DFT results

formula	space group	system	experimental value	theory	remark	result
NiPdSi<sub>4</sub>	P4/mmm, tetragonal	-	-	r²SCAN	-	bulk elastic modulus 149 GPa
Ge5Si	I-4m2	-	-	PET-OMAD-S (machine-learned potential)	-	V/N 22 Å3/atom
ordered AlAs<sub>0.5</sub>Sb<sub>0.5</sub>	P-4m2, tetragonal	-2% biaxial strain in the (001) plane	-	PBEsol	-	unit-cell edge length a 4.099 Å; unit cell dimension c 6.036 Å; crystal density 4.103 g/cm³; mean distance to the closest neighbouring atom 2.514 Å; minimum first-shell distance around Al 2.481 Å; longest Al bond length in the first coordination shell 2.613 Å
MgO	Fm-3m	+1% biaxial strain in the (111) plane	unstrained MgO (Fm-3m): volume 9.35 Å³/atom (300 K, diffraction)	PET-OMAD-S (machine-learned potential)	-	V/N 10 Å3/atom
BiH3	Pm-3m	-	-	PBEsol	-	near-Fermi-level density of states (DOS, window half-width ≈ 0.4 eV) 0.091 states/eV per atom
rock salt CaTe	-	-	volume 31.93 Å³/atom (diffraction)	PBEsol	-	V/N 31 Å3/atom
HgBe2S3	P3m1	-	-	PBEsol	-	orientationally averaged effective hole mass (harmonic average) 0.527 m_e; G<sub>Hill</sub> 38.25 GPa; VRH-averaged elastic modulus E 98.59 GPa; elastic constant C<sub>11</sub> 118.8 GPa; elastic constant C<sub>12</sub> 44.39 GPa
AlHf<sub>2</sub>N<sub>4</sub>Nb	I-4m2, tetragonal	-	-	r²SCAN+rVV10+SOC	-	near-Fermi-level density of states (DOS, window half-width ≈ 0.2 eV) 0.219 states/eV per atom
BeSO4	I-4	+1.2% biaxial strain in the (001) plane	unstrained BeSO4 (I-4): volume 11.59 Å³/atom (diffraction)	PET-MAD-S 1.6 (machine-learned potential)	-	V/N 12 Å3/atom
γ-MoC	P-6m2	-1.5% uniaxial strain along [11-20]	-	PBE	-	V/N 10 Å3/atom
CaO<sub>4</sub>W	I4<sub>1</sub>/a, tetragonal	-	density 6.1 g/cm³ (scheelite, synthetic), a = 5.243, c = 11.376 Å (scheelite, single crystal, single-crystal X-ray diffraction)	PBEsol	-	crystal density 6.204 g/cm³; mean distance to the closest neighbouring atom 1.905 Å; unit-cell edge length a 5.234 Å; unit cell dimension c 11.25 Å; mean bond length at the W site for 4-fold coordination 1.802 Å
ordered In<sub>0.5</sub>Al<sub>0.5</sub>P	P3m1, trigonal	-	In0.5Al0.5P (alloy, F-43m): smallest direct gap 2.69 eV (film, 5 K)	GW (G₀W₀@PBE)	-	computed direct band gap 2.413 eV
ZrGeC2	R3m	-	-	HSE06@PBE	-	computed electronic band gap 2.0 eV
SrGaGeH	P3m1	+1% biaxial strain in the (0001) plane	-	MS2	-	V/N 19 Å3/atom
AsGa	-	-2% biaxial strain in the (001) plane	unstrained AsGa (zincblende, F-43m): band gap 1.4 eV	HSE06	-	computed electronic band gap 1.5 eV
AlBN<sub>2</sub>	P-4m2, tetragonal	-	-	HSE06	-	computed electronic band gap 4.4 eV
bcc Li	-	at 1 GPa	Li (Im-3m) at ambient pressure: volume 21.61 Å³/atom (293 K, diffraction)	PBE	-	V/N 19 Å3/atom
ordered Sc<sub>0.5</sub>In<sub>0.5</sub>N	P-4m2, tetragonal	-1% biaxial strain in the (001) plane	-	rSCAN	-	computed electronic band gap 1.6 eV
wurtzite TeZn	-	at 1.5 GPa	TeZn (zincblende, F-43m) at ambient pressure: hole mass 0.68 m_e (300 K)	LDA	-	orientationally averaged effective hole mass (harmonic average) 0.237 m_e
CSi	P-6m2, hexagonal	-	-	TPSS	-	near-Fermi-level density of states (DOS, window half-width ≈ 0.2 eV) 0.278 states/eV per atom; Fermi velocity averaged over the Fermi surface 10.85 10⁵ m/s
hcp Y	-	-	-	PBEsol	-	near-Fermi-level density of states (DOS, window half-width ≈ 0.2 eV) 1.944 states/eV per atom; direction-averaged Drude plasma frequency 4.149 eV; intraband plasma energy for polarisation parallel to the basal plane 3.490 eV; Drude plasma frequency for light polarized along c 5.222 eV; (ρλ)_avg over directions 9.838 10⁻¹⁶ Ω m²; product of resistivity and electron mean free path in the ab plane 13.97 10⁻¹⁶ Ω m²
TiSi2C3	P3m1	+1.5% biaxial strain in the (0001) plane	-	PBEsol	-	unit-cell edge length a 3.191 Å; unit cell dimension c 7.809 Å; crystal density 3.378 g/cm³; mean distance to the closest neighbouring atom 1.921 Å; minimum first-shell distance around Ti 1.995 Å; longest Ti bond length in the first coordination shell 2.066 Å
Mo<sub>2</sub>PSi	P-6m2, hexagonal	-	-	LDA	-	heat of formation -0.6 eV per atom
AlScIn2N4	R3m	-	-	HSE06	-	computed electronic band gap 2.8 eV
CSTi<sub>2</sub>	P6<sub>3</sub>/mmc, hexagonal	+2% biaxial strain in the (0001) plane, other dimensions held	-	PET-OMat-S (machine-learned potential)	-	strain energy per atom 12.55 meV/atom; ⟨σ<sub>∥</sub>⟩ (tension positive) 7.756 GPa
antifluorite Na2S	Fm-3m	at 1.5 GPa	-	GW (G₀W₀@PBE)	-	computed direct band gap 4.430 eV
AlGaInN<sub>3</sub>	P3m1, trigonal	-2.4% biaxial strain in the (0001) plane	-	PBEsol on HSE06 bands + SOC	-	isotropic average of the electron mobility at T = 300 K 920.4 cm²/Vs; average electron mobility μ<sub>e</sub> parallel to the strain plane at 300 K 779.4 cm²/Vs; 300 K electron mobility, perpendicular to the plane of strain 1202 cm²/Vs; Tr(μ<sub>h</sub>)/3 at T = 300 K 24.18 cm²/Vs; in-plane averaged hole mobility μ<sub>h</sub> (strained plane, T = 300 K) 35.38 cm²/Vs; hole mobility μ<sub>h</sub> normal to the plane of strain at 300 K 1.801 cm²/Vs
C<sub>4</sub>HfTa<sub>3</sub>	P4/mmm, tetragonal	-	-	r²SCAN	-	heat of formation -0.8 eV per atom
ordered AgIn<sub>0.5</sub>Ga<sub>0.5</sub>	P4/mmm, tetragonal	-	-	PBE+SOC	doubtful	Fermi velocity averaged over the Fermi surface 11.10 10⁵ m/s
Al<sub>2</sub>O<sub>4</sub>Zn spinel	Fd-3m, cubic	+1.6% uniaxial strain along [001]	unstrained Al2O4Zn (Fd-3m): volume 9.44 Å³/atom (diffraction)	PBEsol+D3	-	V/N 9 Å3/atom
Al<sub>5</sub>NbTaTi	P4/mmm, tetragonal	-	-	optB86b-vdW	-	V/N 16 Å3/atom
WNbMo2	Fm-3m	-	-	PBEsol	-	lowest ω<sub>opt</sub>(Γ) (< 0 if imaginary) 187.1 cm⁻¹; electron mean free path at 300 K 16.62 nm